| compound | space group | system | method | remark | calculated band gap E<sub>g</sub> [eV] | experimental value |
|---|---|---|---|---|---|---|
| wurtzite CdS | P63mc | (11-20) surface, 6.3 Å film | r2SCAN meta-GGA | - | 2.43 | bulk CdS (wurtzite, P63mc): band gap = 2.5 eV |
| AlSb | F-43m | (110) surface, 8.7 Å film | HSE06@PBE | - | 1.27 | bulk AlSb (F-43m): band gap = 1.58 eV (indirect) |
| orthorhombic NiPtFe<sub>2</sub> | Pmmm | - | optB88-vdW | - | 0.00 | - |
| trigonal Si<sub>2</sub>CGe | P3m1 | (11-20)-oriented surface, t<sub>film</sub> = 8.6 Å | DFT-LDA | doubtful: the gap is so narrow that the bands may be crossed or inverted | 0.06 | - |
| rhombohedral AlGaPSb | R3m | (11-20)-oriented surface, t<sub>film</sub> = 4.1 Å | PBE0@PBE | - | 3.01 | - |
| monoclinic Al<sub>2</sub>In<sub>2</sub>P<sub>2</sub>SbAs | Pm | - | HSE06@PBE | - | 0.94 | - |
| monoclinic Sc<sub>2</sub>O<sub>3</sub> (scandium(III) oxide) | C2/m | (100)-oriented surface, t<sub>film</sub> = 5.6 Å | PW91 | - | 3.83 | bulk Sc2O3 (Ia-3): band gap = 6.3 eV |
| Ga2AlSbAs2 | Imm2 | (100) surface, 8.3 Å film | HSE06@PBE | - | 1.33 | - |
| cubic TiHf<sub>3</sub>O<sub>8</sub> | P-43m | - | DFT (PBEsol) | - | 3.35 | - |
| tetragonal TiHfPb<sub>2</sub>O<sub>6</sub> | I4/m | - | DFT-LDA | - | 2.03 | - |
| cubic aluminium phosphide | - | - | DFT (PBE) | - | 1.59 | band gap = 2.42 eV (298 K) |
| trigonal GaInSb<sub>2</sub> | P3m1 | - | PBEsol+D3(BJ) | - | 0.00 | Ga0.5In0.5Sb (alloy, F-43m): band gap = 0.43 eV |
| monoclinic AlIn<sub>2</sub>P<sub>2</sub>As | Cm | (010)-oriented surface, t<sub>film</sub> = 4.1 Å | PBE0@PBE | - | 3.27 | - |
| WC | P63/mmc | - | DFT (PBEsol) | - | 0.00 | WC (P-6m2): band gap = 0 eV (a metal, no gap) |
| orthorhombic VHfSi<sub>4</sub> | Amm2 | (010)-oriented surface, t<sub>film</sub> = 5.4 Å | WC | - | 0.00 | - |
| trigonal Mg<sub>3</sub>P<sub>2</sub> (magnesium phosphide) | P-3m1 | (11-20)-oriented surface, t<sub>film</sub> = 6.2 Å | HSEsol | - | 1.29 | bulk Mg3P2 (Ia-3): band gap = 1.6 eV (approximate value) |
| rhombohedral WSTe | R3m | isolated sheet, 2-layer stack | PBE+D3(BJ) | doubtful: the gap is so narrow that the bands may be crossed or inverted | 0.07 | - |
| tetragonal PdBi<sub>2</sub> | I4/mmm | - | DFT (PBE) | - | 0.00 | band gap = 0 eV (a metal, no gap) |
| ZrOS | P213 | (001) surface, 5.7 Å film | HSE06@PBE | - | 3.52 | - |
| zinc-blende InP | F-43m | - | GW (G0W0@PBE) | - | 1.10 | band gap = 1.35 eV (sphalerite, at Γ) |
| orthorhombic CaGe | Cmcm | (001)-oriented surface, t<sub>film</sub> = 3.9 Å | DFT-LDA | - | 0.00 | - |
| trigonal Ca<sub>2</sub>NH (calcium nitride hydride) | P-3m1 | (11-20)-oriented surface, t<sub>film</sub> = 7.0 Å | HSE06 hybrid DFT | - | 1.42 | - |
| orthorhombic HgCdS<sub>2</sub> | Pmn2<sub>1</sub> | (100)-oriented surface, t<sub>film</sub> = 4.2 Å | HSE06@PBE | - | 2.78 | - |
| 2H-tin(IV) sulfide | - | isolated sheet, 2-layer stack | HSE06 hybrid DFT | - | 2.37 | SnS2 (P-3m1): band gap = 2.27 eV (monolayer) |